DFT results

Q: What does LDA give for NbCo2Ge (Fm-3m) (pressurized to 8 GPa)?
A: The average DOS within approximately ±0.2 eV of the Fermi level is 1.195 states/eV per atom, the ⟨vF⟩ is 1.733 10⁵ m/s, the spin polarization near EF is -50.67 % and the largest on-site spin moment is 0.619 Bohr magnetons.

Q: What does SCAN give for wurtzite CdSe (P63mc) (+2% uniaxial strain along [0001])?
A: The cell volume per atom is 29.0 A^3/atom.
In the lab, unstrained CdSe (P63mc) shows a volume of 28.05 Å³/atom (diffraction).

Q: What does PBE+U give for MgGdPb (Pnma)?
A: The cell volume per atom is 27.2 A^3/atom.

Q: What does Stillinger-Weber (force field) give for wurtzite gallium(III) nitride (+1.2% strain applied along the [1-100] axis) (remark: without LO-TO splitting)?
A: The ω_max(Γ) is 863 1/cm.
In experiments on unstrained GaN (P63mc), the highest zone-centre phonon is 692 cm⁻¹ (300 K, inelastic x-ray scattering).

Q: What does PBEsol give for PbIrPAs (P3m1) (-1% biaxial strain in the (0001) plane)?
A: The cell volume per atom is 23.6 A^3/atom.

Task: estimate the PBEsol result for Ag5AuIn2 (C222) (+1.6% uniaxial strain along [010]).
Answer: theoretical band gap Eg 0.00 eV

Q: What does vdW-DF-cx give for Mg2Zn3SeTe4 (R3m)?
A: The enthalpy of formation is -0.54 eV/atom.

Q: What does optB88-vdW give for Ta2Nb2CN3 (I4/mmm)?
A: The average DOS within approximately ±0.2 eV of the Fermi level is 0.472 states/eV per atom.

Q: What does PW91 give for PdNi3 (Cmmm) (-1% strain applied along the [001] axis)?
A: The average DOS within approximately ±0.2 eV of the Fermi level is 1.649 states/eV per atom, the spin polarization near EF is -79.57 % and the largest on-site spin moment is 0.771 Bohr magnetons.

Task: estimate the r²SCAN result for WTi3Si4 (Pmm2) (-1.5% strain applied along the [001] axis).
Answer: cell volume per atom 14.7 A^3/atom

Q: What does PBE give for ordered Hf0.5Ti0.5O2 (P-4m2)?
A: The crystal density is 7.484 g/cm³, the mean nearest-neighbour (NN) spacing is 1.985 Å, the a is 3.504 Å, the lattice parameter c is 5.248 Å and the mean Ti-site bond distance (CN = 4) is 1.960 Å.
As measured, Hf0.5Ti0.5O2 (Pbcn) has a density of 7.21 g/cm³.

Q: What does r²SCAN give for Y3Sc2AlN6 (P3m1) (remark: doubtful: it includes the strain energy of another functional's geometry)?
A: The enthalpy of formation is -1.86 eV/atom.